Computed values

| Formula | Symmetry | System | measured | Method | Result |
|---|---|---|---|---|---|
| Sc2MgIr3 | Cmmm | - | - | r²SCAN | hyperbolic spectral bandwidth Δ(ħω) 0.00 eV; average interband ε₂ between 800 and 2500 nm 22 |
| C₅H₅CoN₅O₃ | P1̄ | - | - | r2SCAN+rVV10 | net spin moment 0.00 Bohr magnetons per atom |
| CdYbBaSbP | Cmc2₁ | - | - | r2SCAN+rVV10 | volume per atom 28.9 Å3/atom |
| CsMgBr3 | P63/mmc | - | - | HSE | theoretical band-gap energy 5.47 eV |
| SnGaCa₂ | P2₁/m | 119Sn nuclear gamma resonance (NGR) spectrum | - | r²SCAN | chemical isomer shift of tin relative to SnO₂ or CaSnO₃ 1.88 mm/s; Mössbauer quadrupole splitting of tin -0.38 mm/s; Vzz at the Sn nucleus 4.61 ×10²¹ V/m²; electric field gradient asymmetry η at the tin nucleus 0.08 |
| C₁₃H₉CdN₅S₅ | P1̄ | - | - | r2SCAN+rVV10 | stiffness coefficient c24 -1.1 GPa; stiffness coefficient c25 0.3 GPa; stiffness coefficient c26 -3.0 GPa; stiffness coefficient c34 0.3 GPa; stiffness coefficient c35 -1.9 GPa; stiffness coefficient c36 0.8 GPa |
| Ce₃PbNa₄S₈ | R3̄m | - | - | r²SCAN | Vzz at the Pb nucleus 2.78 ×10²¹ V/m²; electric field gradient asymmetry η at the lead nucleus 0.01 |
| NiTmGe₃ | Cmmm | - | - | r²SCAN | average interband ε₂ between 800 and 2500 nm 26 |
| Pd₃V₂ | I4/mmm | - | - | r²SCAN | unscreened free-carrier plasma energy ħω_p 3.68 eV; energy of the lowest plasmon mode 9.87 eV; plasmonic figure of merit −ε′/ε″ at 633 nm 0.19; solar absorptance αs (opaque) 35 %; visible light transmittance of a 10 nm film 20 %; average interband ε₂ between 800 and 2500 nm 55 |
| CsCl-type ZnMn | - | - | - | r²SCAN | spectral position of the reflectivity minimum 470 nm; reflectance R(λ_dip) 31 % |
| Zn₂PdTa | P4/mmm | - | - | r²SCAN | unscreened free-carrier plasma energy ħω_p 5.39 eV; smallest eigenvalue of the unscreened plasma frequency tensor 5.27 eV; energy of the lowest plasmon mode 17.03 eV; plasmonic figure of merit −ε′/ε″ at 633 nm 0.44; solar absorptance αs (opaque) 39 %; visible light transmittance of a 10 nm film 35 % |
| C₆S₄I₄ | P1̄ | - | - | r2SCAN+rVV10 | energy above the hull (EAH) 459 meV/atom; cohesive energy 4.14 eV atom⁻¹; crystallographic density Dx 3.50 g/cm³; heat of formation with spin-orbit effects included 0.463 eV atom⁻¹ |
| Ni₉Mg₃C₂P | P3̄m1 | - | - | r²SCAN | imaginary part of the interband dielectric function at 0.5 eV 66; imaginary part of the interband dielectric function at 0.75 eV 42; imaginary part of the interband dielectric function at 1 eV 38; imaginary part of the interband dielectric function at 1.25 eV 31; imaginary part of the interband dielectric function at 1.5 eV 20; imaginary part of the interband dielectric function at 2 eV 14 |
| Zn₃Na₂F₈ | C2/m | - | - | r²SCAN | average net Bader charge per Na atom 0.91 e; average net Bader charge per Zn atom 1.50 e; average net Bader charge per F atom -0.79 e |
| Ba₃NI₃ | C2/m | - | - | r2SCAN+rVV10 | valence-band hole effective mass at an angle of 5° to a 3.5 m0; effective mass of holes at 5° to the ab-plane normal 4.8 m0; b-axis hole effective mass 38 m0 |
| Fe2RhGa | F-43m | - | - | r²SCAN | average net Bader charge per Fe atom 0.29 e; average net Bader charge per Rh atom -0.87 e; average net Bader charge per Ga atom 0.30 e |
| sodium zinc diphosphate | P4₂/mnm | - | volume = 12.65 Å³/atom (diffraction) | r²SCAN | volume per atom 12.7 Å3/atom |
| NbMg₂Li₃O₆ | Fddd | - | - | r²SCAN | number of 4d electrons per niobium atom in filled states 2.6; DOS-weighted average of E − E_VBM over occupied Nb 4d states -3.52 eV; number of 2p electrons per oxygen atom in filled states 5.2; DOS-weighted average of E − E_VBM over occupied O 2p states -1.83 eV |
| PtPdSr₅ | P2₁/m | - | - | r²SCAN | volume per atom 38.2 Å3/atom |
| AlRh₈ | I4/mmm | - | - | r²SCAN | volume per atom 13.7 Å3/atom |
| UNa₄O₅ | I4/m | - | - | r2SCAN shifted to the HSE06 gap + spin-orbit coupling | refractive index n (λ → ∞) 1.81; electronic dielectric constant 3.26; 589 nm refractive index 1.84; long-wavelength birefringence 0.073; 589 nm birefringence 0.069; Abbe's number 30 |
| CuPd₃La₂ | Pmm2 | - | - | r²SCAN | number of 3d electrons per copper atom in filled states 9.7; centre of gravity of the occupied Cu 3d states with respect to the Fermi energy -2.80 eV |
| MnHgBr₅ | P1̄ | - | - | r2SCAN+U+rVV10 | in-plane electron effective mass 2.8 m0; electron DOS mass mde 2.3 m0; conduction band effective density of states Nc at 300 K 8.6e+19 cm^-3; CB1–CB2 separation within the CBM spin channel 0.05 eV; energy distance to the bottom of the conduction band of opposite spin 1.70 eV; effective hole mass 1.8 m0 |
| CrMn₃Cs₂F₁₂ | R3̄m | - | - | r2SCAN+U | volume per atom 16.4 Å3/atom |